DFT results

## In$_{2}$B$_{2}$P$_{3}$Sb in Amm2
DFT (PBEsol) results
density of electronic states g(E) within roughly 0.2 eV on either side of the Fermi level: 0.319 states/eV per atom

## CsCrAs$_{2}$O$_{7}$ in P$\bar{1}$
PBE+U results
maximum local spin moment: 2.920 μB

## PtCo$_{3}$Si$_{4}$ in R3
GFN1-xTB (tight binding) results
K$_{0}$: 146 GPa

## 2H-CuGaO$_{2}$ in P6$_{3}$/mmc, -1.5% biaxial strain parallel to (0001)
PBEsol+D3(BJ) results
average volume per atom: 11 Å3/atom
lab value: unstrained CuGaO2 (R-3m): volume 11.32 Å³/atom (diffraction)

## Ta$_{4}$CoP in P4/mcc
DFT (PBE) results
maximum local spin moment: 0.000 μB

## GeSiO$_{4}$ in F$\bar{4}$3m
DFT (PBE) results
average volume per atom: 19 Å3/atom

## ZnCdHfGeO$_{6}$ in R3, +0.75% biaxial strain parallel to (0001)
DFT (PBE) results
a: 5.384 Å
lattice constant c: 13.73 Å
density ρ: 7.585 g/cm³
mean nearest-neighbour distance: 1.992 Å
minimum distance from O to its nearest neighbors: 1.932 Å
largest O–ligand distance in the first coordination shell: 2.188 Å

## In3GaPSb2As in Pmm2, -2% uniaxial strain along [001]
DFT (PBEsol) results
a: 4.362 Å
b-axis lattice constant: 8.787 Å
lattice constant c: 6.035 Å
density ρ: 5.481 g/cm³
mean nearest-neighbour distance: 2.574 Å
minimum distance from Ga to its nearest neighbors: 2.537 Å

## Ta$_{2}$O$_{5}$ in I4/mmm, at 4.5 gigapascals
PET-OMAD-S (machine-learned potential) results
average volume per atom: 18 Å3/atom
lab value: Ta2O5 (Pmmm) at ambient pressure: volume 12.73 Å³/atom (diffraction)

## LiBiPb$_{2}$O$_{6}$ in R3
vdW-DF-C09 results
average volume per atom: 14 Å3/atom

## NaYBi$_{6}$ in P4/mmm, (001)-plane biaxial strain: -3%, cell clamped out of plane
DFT (PBEsol) results
remark: doubtful
E$_{strain}$: 19.46 meV per atom

## t-HfO$_{2}$, +0.8% biaxial strain parallel to (001)
GW (G0W0 from PBE) results
calculated smallest valence-to-conduction band gap at the same k-point: 6.312 eV
lab value: unstrained HfO2 (monoclinic, P21/c): smallest direct gap 5.61 eV (powder, 300 K, diffuse reflectance)

## HfWN$_{2}$ in P$\bar{6}$
TPSS results
density of electronic states g(E) within roughly 0.4 eV on either side of the Fermi level: 0.158 states/eV per atom

## Cd$_{2}$SeTe in R$\bar{3}$m
TPSS results
remark: doubtful: it includes the strain energy of another functional's geometry
heat of formation: -0.4 eV/atom

## AlW$_{3}$ in R$\bar{3}$m
MACE-MPA-0 (machine-learned potential) results
average volume per atom: 16 Å3/atom

## Pt$_{3}$LiPd in P2/m
DFT (PBE) results
calculated band gap: 0.0 eV